When YScN2 in Cm is calculated with GGA-PBEsol, the length of lattice vector a is 10.95 Å, the cell length b is 3.298 Å, the c-axis lattice parameter is 9.367 Å, the theoretical density is 5.270 g/cm3, the average nearest-neighbor distance ⟨d_NN⟩ is 2.285 Å and the angle between the a and c axes of the conventional cell is 115.3 °.
When Ca3SiSe in Imma (-2% biaxial strain in the (001) plane) is calculated with r²SCAN, the V/N is 30.2 Å³ per atom.
We ran GGA-PBE on zinc monosulfide in R3m, No. 160 (shear strain of +1.5% between the [11-20] and [0001] directions) and found that its m_e* is 0.17 m_e. When unstrained ZnS (F-43m) is measured, the electron mass is 0.2 m_e (infrared cyclotron resonance in pulsed fields).
We ran PET-MAD-S 1.6 (machine-learned potential) on KCuPbN2 in P-4m2, No. 115 and found that its V/N is 19.3 Å³ per atom.
We ran PBE+U on K2FeTe2O6 in C2/m and found that its V/N is 17.7 Å³ per atom.
We ran GGA-PBEsol on germanium(IV) oxide in I41/amd, No. 141 (remark: without LO-TO splitting) and found that its highest-frequency Γ mode without LO–TO splitting is 797 cm^-1. When GeO2 (rutile-type, P42/mnm) is measured, the highest zone-centre phonon is 873 cm⁻¹ (300 K, micro-Raman spectroscopy).
We ran LAK on ZrPtS4 in P2/m, No. 10 and found that its harmonic mean of the directional hole effective masses is 0.567 m_e.
We ran HSE on calcium magnesium nitride in P-3m1, No. 164 and found that its calculated bandgap is 3.08 eV. Experimentally, it has a band gap of 3.25 eV (powder, optical reflectance).
We ran GGA-PBEsol on HfZr2Nb2N5 in Immm, No. 71 (+1% biaxial strain parallel to (001)) and found that its longest Nb–X distance (X = first-shell neighbor) is 2.262 Å and its strain perpendicular to the (001) plane is -0.836 %.
When Co3Pd3Ni2 in Pmm2 is calculated with EAM (force field), the softest optical mode frequency at q = 0 (negative if unstable) is 50.50 cm^-1.
When Mg3Sb2P4 in P-43m, No. 215 is calculated with GGA-PBEsol, the calculated bandgap is 0.00 eV.
We ran SCAN on PbSnAsF in Amm2 (remark: doubtful: it includes the strain energy of another functional's geometry) and found that its E_form is -0.64 eV/atom.
We ran GGA-PBEsol on SrMnCoAs2 in I-4m2, No. 119 (-1.6% biaxial strain parallel to (001)) and found that its length of lattice vector a is 3.831 Å, its c-axis lattice parameter is 12.19 Å, its theoretical density is 6.524 g/cm3, its average nearest-neighbor distance ⟨d_NN⟩ is 2.507 Å, its d_min(As–first shell) is 2.333 Å and its longest As–X distance (X = first-shell neighbor) is 2.333 Å.
We ran GGA-PBEsol on RbZn2Al2 in I4/mmm, No. 139 and found that its V/N is 22.5 Å³ per atom.
We ran GGA-PBE on Ta2Nb3N5 in Amm2 and found that its V/N is 10.9 Å³ per atom.
We ran GGA-PBEsol on TaNbCo6 in Fm-3m, No. 225 and found that its E_form is -0.21 eV/atom.